DFT results

Formula; Space group; System; experiment; Method; Remark; Result
(211) MnFe₃Si₄ surface; Im3̄m, #229; spin-paired calculation; -; r2SCAN; -; surface energy σ 2.59 J m⁻²
OsIr₂; Cmcm, #63; -; -; r²SCAN+rVV10; -; V/N 14.0 Å³ per atom
Bi₂Ni₂Co₆Sn₁₁Te₁₁; P1̄, #2; -; -; r2SCAN; the magnetic order is undecided; "max. atomic moment 0.21 μB; μ_0M_s 0.00 T; abs((N_↑ − N_↓)/(N_↑ + N_↓)) at EF 0.00 %; energy by which FM order is favored over the best competing order -2 meV per magnetic atom"
Mg₄Ti₃O₁₀; I4₁/a, #88; -; -; a learned potential, on a structure that the potential relaxed and DFT didn't; -; "MLIP-relaxed volume (no DFT relaxation) 10.94 Å³ per atom; energy of formation ΔEf from a machine-learned interatomic potential at the geometry optimized with that potential rather than DFT -3.183 eV per atom; MLIP energy above competing phases (MLIP-relaxed structure, no DFT relaxation) 59 meV per atom"
PdIn2; Fm-3m; interstitial H; -; r2SCAN; -; "binding energy for single-H insertion -0.66 eV; ΔV_rel(H_i) 3.4 Å3; net cell magnetic moment change ΔM for one added H atom 0.00 μB"
Pt₈Ge₅As₃S₈; P1, #1; -; -; r2SCAN; -; net spin moment 0.00 Bohr magnetons per atom
Y₂PdAu; Fm3̄m, #225; -; -; r2SCAN; -; V/N 22.2 Å³ per atom
(101̄) GdAg₁₁AlAs₃Se₁₆ surface; Pm, #6; -; -; r²SCAN+rVV10; -; surface energy σ 0.28 J m⁻²
Hf₇Ta₂HgGa₂C₆Bi₂; R3̄m, #166; -; -; r²SCAN+rVV10; -; enthalpy of formation -0.79 eV per atom
Sr₇Ru₂O₁₂; Pbam, #55; -; -; PBEsol; -; "max. atomic moment 1.41 μB; μ_0M_s 0.00 T; energy by which FM order is favored over the best competing order -51 meV per magnetic atom"
(101̄) LiTaO₂ surface; Cm, #8; -; -; r2SCAN; perhaps lowered by a distortion; surface energy σ 1.01 J m⁻²
NaSc₆Hf₂N₉; R3m, #160; -; -; r2SCAN; -; net spin moment 0.00 Bohr magnetons per atom
Fe₂GaB₂; I4₁/amd, #141; double counting: fixed, kelvin: 600; -; r²SCAN+DMFT at 600 K with a fixed double counting; -; proportion of states on the magnetic ions at the poorer edge of the DMFT band gap, defined as 0 if the gap is absent or set by a broad band 0.00 %
Hf₃Ni₃Pt₉In; P6̄m2, #187; neutral Hf vacancy defect; -; r2SCAN; -; change in total supercell magnetisation on introducing a vacancy 3.35 μB
KAgIn₂O₄; P3̄m1, #164; -; -; r2SCAN; -; net spin moment 0.00 Bohr magnetons per atom
Hf₃Cu₂Sn; P4/nmm, #129; -; -; r2SCAN; -; enthalpy of formation -0.12 eV per atom
V2RuOs2Te; I4/mmm; (001) surface, slab: large; -; RPBE; -; "adsorption energy of atomic hydrogen at the GGA-RPBE level 0.29 eV; RPBE adsorption energy of OOH 4.72 eV; RPBE adsorption energy of H relative to that of OOH -4.43 eV"
Bi5Te7; C2/m; no spin; -; r²SCAN+rVV10; -; calculated energy gap 0.00 eV
Rh2Au2Hg2Cd3; Cmmm; -; -; r2SCAN; -; V/N 18.4 Å³ per atom
YS; P4mm; -; YS (Fm-3m): volume 20.65 Å³/atom (diffraction); r²SCAN+rVV10; -; V/N 22.1 Å³ per atom
Sr₂Ni₂BN₃; P4/mmm, #123; -; -; r2SCAN; -; V/N 15.8 Å³ per atom
GdBeAlO4; Pnma; -; -; r2SCAN; -; net spin moment 0.00 Bohr magnetons per atom
(102) PrCuS₂ surface; P2₁/c, #14; -; -; the study of adsorption in HSE06 (starting from r²SCAN+rVV10's structures); -; ΔE_ads(CO) at the HSE06 level -0.37 eV
Ba₃Si₄Se; R3c, #161; -; -; r2SCAN; -; enthalpy of formation -0.89 eV per atom
Nb₂O₅; P4₂/m, #84; -; -; BEEF-vdW; -; net spin moment 0.00 Bohr magnetons per atom
(11̄1) In₅Al₇S₁₈ surface; P1, #1; -; -; r2SCAN; -; surface energy σ 0.50 J m⁻²
rhombohedral Ca₃SiO₅; R3m, #160; -; -; r2SCAN; -; net spin moment 0.00 Bohr magnetons per atom
Al₁₆P₈I₁₃Br₁₁; P1, #1; -; -; PBE0; -; "calculated min. direct gap 3.79 eV; crystal density 3.58 g/cm³; decomposition energy (negative if stable) 65 meV per atom"
CuSiO3; P63/m; -; -; r²SCAN+U+rVV10; -; enthalpy of formation -2.12 eV per atom
Sr₅LaV₂O₇N₃; P1̄, #2; -; -; r2SCAN; -; "shear modulus 50 GPa; E-modulus 122 GPa"
GeB₃₉P₄₀; P4̄, #81; -; -; r²SCAN+rVV10; -; "shear modulus 149 GPa; E-modulus 346 GPa"
Mg2Sn3O8; P4332; -; -; r2SCAN; -; bulk modulus 110 GPa